Simulation summary

Li16Ta2P8O (R-3, No. 148) by MACE-MPA-0 (machine-learned potential) -> volume 15.9 Å³/atom
KLiNb2O6 (C2) by GGA-PBEsol -> volume 13.8 Å³/atom
GdInO3 (C2/m, No. 12) by SevenNet-0 (machine-learned potential) -> volume 14.9 Å³/atom; vs experiment: GdInO3 (P63cm): volume 14.27 Å³/atom (273 K, diffraction)
bcc Rb by GGA-PBEsol -> volume 84.9 Å³/atom; vs experiment: volume 88.37 Å³/atom (77 K, diffraction)
BiSb3Se3Te3 (Cm) by PBE+D3(BJ) -> volume 29.4 Å³/atom
InGa2PAs2 (I-4m2, No. 119) by GGA-PBEsol -> volume 23.5 Å³/atom
Pd6SiGe2 (P-6, No. 174) by GGA-PBEsol -> volume 14.5 Å³/atom
ordered Sn0.5Ge0.5S2 (I4_1/a, No. 88) by MACE-MPA-0+D3(BJ) (machine-learned potential) -> volume 23.6 Å³/atom